## rhombohedral MoCoNi3Si7 (R3m), neutral Co_i, 36-atom cell, from the pure elements
LDA results
remark: doubtful: it includes the strain energy of another functional's geometry
formation enthalpy: -0.97 eV

## tetragonal MgZnO2 (I41/amd), (001) face, 10.6 Å film
PBE0@PBE results
E_vac − E_CBM: 2.39 eV

## trigonal Si2GeSn (P3m1), Al_Si (next to 1 Si and 3 Sn), 1 in 18
HSE06 results
remark: doubtful
total spin moment m_s of the cell: 2.995 Bohr magnetons

## orthorhombic PtPdSi2 (Pmc21), (010) face, 18.0 Å film
PBEsol results
surface formation energy: 2.25 J/m²

## monoclinic YAl2N3 (P21/m), (100) face, 11.1 Å film
AM05 results
remark: doubtful: it includes the strain energy of another functional's geometry
surface formation energy: 3.05 J/m²

## monoclinic InAl2N3 (P21), Sn_In, 1 in 4
PBE results
lattice constant a: 3.258 Å
b lattice parameter: 5.290 Å
lattice constant c: 8.768 Å
average distance from the dopant site to its 4 nearest neighbors: 2.152 Å
relative change in mean atomic volume: 0.901 %

## rhombohedral Mg3P2O8 (R-3m)
PBEsol results
average volume per atom: 9.7 Å³ per atom
measured: Mg3P2O8 (P21/c): volume 12.24 Å³/atom (296 K, diffraction)

## IrCu2 (P-3m1), neutral Ir vacancy, under -1.5% of biaxial strain in the (0001) plane ({111} on the underlying cubic axes), 27-atom cell
vdW-DF2 results
D(E) averaged from about 0.4 eV below to about 0.4 eV above E_F: 0.628 states/eV per atom

## MoPt2-type VNi2
PBE results
remark: doubtful: it includes the strain energy of another functional's geometry
formation enthalpy: -0.23 eV per atom

## CoNi2Al3 (P-3m1)
PBEsol results
D(E) averaged from about 0.4 eV below to about 0.4 eV above E_F: 0.612 states/eV per atom

## rhombohedral Cd2STe (R3m)
HSE06 results
calculated widest gap in the density of states around E_F: 1.026 eV
calculated highest occupied to lowest unoccupied eigenvalue gap: 1.026 eV

## monoclinic InGa3Al2N6 (Cm)
PBE results
average distance d_avg from Ga to the 4 nearest atoms: 1.984 Å

## hexagonal HfMn2 (P63/mmc)
r2SCAN results
remark: doubtful: a missing or small moment may come from starting with too little spin, or none
D(E) averaged from about 0.4 eV below to about 0.4 eV above E_F: 1.220 states/eV per atom

## monoclinic Ga4Se3S (Cm), two-dimensional (2D) nanosheet, 1 layer
revTPSS results
remark: doubtful
ionisation energy: 5.92 eV

## triclinic GeSi5 (P-1), neutral Si_i, 24-atom cell
PBE results
largest atomic shift in the host crystal: 1.465 Å

## 2H-CuScO2 (P63/mmc), (11-20) surface, 8.0 Å film
PBEsol results
surface formation energy: 1.14 J/m²

## Ge4SSe3, neutral V_Ge (next to 2 S and 3 Se) in a sheet, 32-atom cell
PBEsol results
distance between the outermost atomic planes: 2.953 Å
average nearest-neighbor outward relaxation at the defect site: 0.073 Å
largest atomic shift in the host crystal: 0.317 Å

## orthorhombic IrPtGe2 (Pmc21), (010) face, 12.5 Å film
PBE results
E_vac − E_F: 4.79 eV

## WMoS3Se (P3m1), neutral S vacancy (site 2 of 3), 24-atom cell
PBE+D3(BJ) results
average nearest-neighbor outward relaxation at the defect site: -0.029 Å
largest atomic shift in the host crystal: 0.036 Å

## WC-type MoN (P-6m2), (11-20) surface, 7.1 Å film
PBEsol results
D(E) averaged from about 0.2 eV below to about 0.2 eV above E_F: 0.660 states/eV per atom

## orthorhombic Hf2ZrNbO8 (Amm2), neutral Zr_Hf, 24-atom cell
PBEsol results
average nearest-neighbor outward relaxation at the defect site: 0.012 Å
largest atomic shift in the host crystal: 0.031 Å

## Zn2SSe (Pmc21), (010) surface, 13.4 Å film
PBE0@PBE results
remark: doubtful: differences from other cells or methods may come from unequal k-meshes, smearings or other settings
calculated minimum vertical band gap: 3.535 eV

## rhombohedral RuCuAl4 (R-3m), neutral Cu_Ru, 24-atom cell
PBEsol results
average nearest-neighbor outward relaxation at the defect site: 0.025 Å
largest atomic shift in the host crystal: 0.038 Å

## monoclinic Sc3Ga2N5 (C2/m), (100) face, 13.5 Å film
r2SCAN results
remark: doubtful: it includes the strain energy of another functional's geometry
surface formation energy: 2.84 J/m²